Calculated properties

formula; symmetry; case; method; remark; result; experimental value
Ti2S3; R-3; Sb substituting for S, 1 in 18; r2SCAN; -; density of states within about 0.4 eV of the Fermi level 0.601 states/eV per atom; -
SrS3; No. 41; (010) surface plane, 4.0-Å-thick slab; optB88-vdW; doubtful: it includes the strain energy of another functional's geometry; surface energy 0.49 J/m2; -
Fe2AlGe; No. 221; neutral aluminum-on-iron antisite (Al_Fe), 32-atom supercell, referenced to the pure elements; r2SCAN+rVV10; doubtful: it includes the strain energy of another functional's geometry; formation energy 0.61 eV; -
Sr3AuIn3Ge2; No. 189; -; PET-OMAD-S (machine-learned potential); -; "elastic constant C44 41.50 GPa; Poisson's ratio (Hill average) 0.223; longitudinal speed of sound in a polycrystal 3.638 km/s; transverse speed of sound in a polycrystal 2.172 km/s; elastic Debye temperature 243.8 K"; -
Fe7Ni3; No. 12; -; PBEsol; without LO-TO splitting; highest zone-center phonon 327 cm-1; -
GaSi3C3N; No. 6; neutral gallium monovacancy (V_Ga), 32-atom supercell, referenced to the pure elements; HSE06; doubtful: it includes the strain energy of another functional's geometry; formation energy 6.35 eV; -
Ba2Au2SnAs; No. 187; zinc atom occupying an arsenic lattice site (Zn_As), 1-in-4 replacement; vdW-DF3-opt2; -; density of states within about 0.4 eV of the Fermi level 0.523 states/eV per atom; -
Ba4Pb2HfO8; No. 139; -; HSE06; -; "density 7.137 g/cm³; mean distance to the nearest neighbour 2.396 Å; lattice constant a 7.512 Å; lattice constant c 10.47 Å; mean distance from Ba to its 6 nearest neighbours 2.678 Å; mean distance from Pb to its 6 nearest neighbours 2.676 Å"; -
NbFeIr2; No. 123; -; PBEsol+DMFT; -; "largest lasting moment of a d shell in the paramagnet 1.257 μB; largest instantaneous moment of a d shell 2.132 μB"; -
FeNi5; P4/mmm; (110) surface, 6.9 Å film; HSE06; doubtful: it includes the strain energy of another functional's geometry; surface energy 1.53 J/m2; -
HfZr5TiN7; No. 8; oxygen atom occupying a nitrogen lattice site (O_N) (site 6 of 7), 1-in-21 replacement; r2SCAN; -; "lattice constant a 5.550 Å; lattice constant b 3.203 Å; lattice constant c 18.43 Å; mean distance from the doped site to its 6 nearest neighbours 2.359 Å; change in volume per atom 0.037 %"; -
AgAl3As2Se2; No. 115; iodine atom occupying a selenium lattice site (I_Se), 25% I doping; r2SCAN; -; "calculated widest gap near the Fermi level 0.390 eV; calculated gap between filled and empty levels 0.000 eV"; -
NiSO4; No. 63; neutral oxygen interstitial (O_i), supercell of 48 atoms; HSE06; not the ground state; "calculated widest gap near the Fermi level 4.341 eV; calculated gap between filled and empty levels 4.341 eV; net spin moment of the cell 16 μB; largest spin moment on one atom 1.783 μB"; -
Y3Sc2In3N8; Cm; neutral N vacancy (site 8 of 8), 32-atom cell, from the pure elements; PBEsol; -; formation energy 2.29 eV; -
Pt4Pd4Bi; No. 139; (100) surface plane, 12.7-Å-thick slab; HISS; -; work function 4.77 eV; -
Ca3Pd2Ga3Ge; P31m; -; r2SCAN; -; "lattice constant a 7.323 Å; lattice constant c 3.963 Å"; -
Ti9ZnIn2; P4/mmm; neutral O interstitial, 24-atom cell; r2SCAN; -; density of states within about 0.4 eV of the Fermi level 1.058 states/eV per atom; -
Sr4Mg3Zn2; -; film, in (110) orientation,, around 8 Å in thickness, indices relative to the ordered structure's axes, outermost Zn exchanged for In; mBEEF; -; work function 2.92 eV; -
InBi; P63mc; (11-20) surface, 7.1 Å film; WC; -; ionization potential 4.42 eV; -
Pb2SSe; No. 65; -; optB88-vdW; -; "calculated widest gap near the Fermi level 0.413 eV; calculated gap between filled and empty levels 0.413 eV"; PbS0.5Se0.5 (alloy, Fm-3m): band gap = 0.33 eV (300 K)
Ti5Ru6As; -; film, in (001) orientation,, ≈13-Å-thick layer, indices in the ordered crystal's lattice basis; SG4; -; work function 4.54 eV; -
TaNb3Ru12; No. 229; -; HSE06; -; calculated band gap 0.00 eV; -
In5AsSb4; No. 82; -; MACE-MPA-0+D3(BJ) (machine-learned potential); -; formation energy -0.06 eV/atom; -
La4RhIn; No. 15; (001) surface plane, 11.2-Å-thick slab; PBEsol; -; work function 2.75 eV; -
Sn2Ge2S3Se5; No. 6; 2D form, 3 ML; HSEsol; doubtful; ionization potential 6.62 eV; -
Pt2CuAl6; No. 71; neutral aluminum-on-copper antisite (Al_Cu), 36-atom supercell, referenced to the pure elements; r2SCAN+D3(BJ); -; formation energy 0.76 eV; -
Zr2N; No. 141; -; r2SCAN+rVV10; -; formation energy -1.43 eV/atom; -
La2PtPd5; No. 55; neutral lanthanum-on-palladium antisite (La_Pd) (site 3 of 3), supercell of 32 atoms; PBEsol; -; density of states within about 0.4 eV of the Fermi level 0.237 states/eV per atom; -
CrAu8Ag2; No. 2; (100) surface plane, 9.8-Å-thick slab; rMS-RPBEl; not the ground state; "density of states within about 0.2 eV of the Fermi level 0.379 states/eV per atom; spin polarisation near the Fermi level 0.52 %; largest spin moment on one atom 3.827 μB"; -
Ta4CuGa; No. 97; neutral tantalum monovacancy (V_Ta), supercell of 24 atoms; SG4; -; density of states within about 0.4 eV of the Fermi level 0.797 states/eV per atom; -
BaB6; No. 221; neutral boron monovacancy (V_B), supercell of 28 atoms; HISS; doubtful: the moment doesn't fit the electron count, so bands are partly filled on this k-mesh; "calculated gap between filled and empty levels 0.000 eV; net spin moment of the cell 0.750 μB; largest spin moment on one atom 0.147 μB"; -
MnRe5Cd2Ge4; No. 65; -; HSE06; not the ground state; "longitudinal speed of sound in a polycrystal 4.913 km/s; transverse speed of sound in a polycrystal 2.702 km/s; elastic Debye temperature 342.8 K"; -